Computed values

ReAlSi (space group I4mm)
functional: r²SCAN
cell volume per atom: 13.5 Å3/atom

KHgF3 (space group Pmma)
functional: r²SCAN
cell volume per atom: 16.5 Å3/atom
measured: KHgF3 (Cmmm): volume 17.15 Å³/atom (diffraction)